DFT results

N8 Si1 Sn5 (space group Pm, no. 6) by PET-MAD-S 1.6 (machine-learned potential) => volume 15.3 Å³ per atom
cesium rubidium vanadium nitride CsRbV<sub>2</sub>N<sub>4</sub> (space group F-43m, no. 216), -2% [110] uniaxial strain by HSE06 => volume 17.3 Å³ per atom
Br1 I1 In2 Te2 (space group Cm, no. 8) by SCAN+rVV10 => volume 37.3 Å³ per atom
yttrium cadmium aluminum germanide Y<sub>3</sub>CdAl<sub>3</sub>Ge<sub>2</sub> (space group P-62m, no. 189) by HSE06 => volume 20.9 Å³ per atom
magnesium zinc oxide Mg<sub>3</sub>Zn<sub>2</sub>O<sub>5</sub> (space group Immm, no. 71) by PET-OMat-S (machine-learned potential) => volume 9.9 Å³ per atom
CsK2InCl6 (space group R3), +2% biaxial strain in the (0001) plane by LDA => volume 31.2 Å³ per atom
Al4 As1 B2 P5 (space group P3m1, no. 156) by optB86b-vdW => volume 18.1 Å³ per atom
mercury indium gallium telluride HgInGaTe<sub>4</sub> (space group I-4, no. 82) by PBEsol => volume 32.6 Å³ per atom
Mg1 S2 Te2 Zn3 (space group R3m, no. 160) by r2SCAN => volume 24.9 Å³ per atom
rubidium lithium cadmium fluoride RbLiCdF<sub>6</sub> (space group P312, no. 149) by LDA+U => volume 15.4 Å³ per atom
LaAuSn intermetallic (space group P6<sub>3</sub>mc, no. 186), under biaxial strain of +2% in the (0001) plane by PET-OMat-S (machine-learned potential) => volume 27.0 Å³ per atom
S1 Se5 Zr3 (space group P3m1, no. 156), under biaxial strain of +1% in the (0001) plane by rVV10 => volume 25.9 Å³ per atom
CsRbZn<sub>2</sub>Bi<sub>2</sub> intermetallic (space group P-3m1, no. 164) by PBEsol+D3(BJ) => volume 34.3 Å³ per atom
half-Heusler HfPdSn, at a pressure of 1 GPa by r2SCAN => volume 20.9 Å³ per atom; vs measured: HfPdSn (F-43m) at ambient pressure: volume 20.83 Å³/atom (diffraction)
AlRh intermetallic (space group Cmmm, no. 65) by BEEF-vdW => volume 13.6 Å³ per atom
SnTiSi2O7 (space group C2) by SevenNet-0 (machine-learned potential) => volume 12.2 Å³ per atom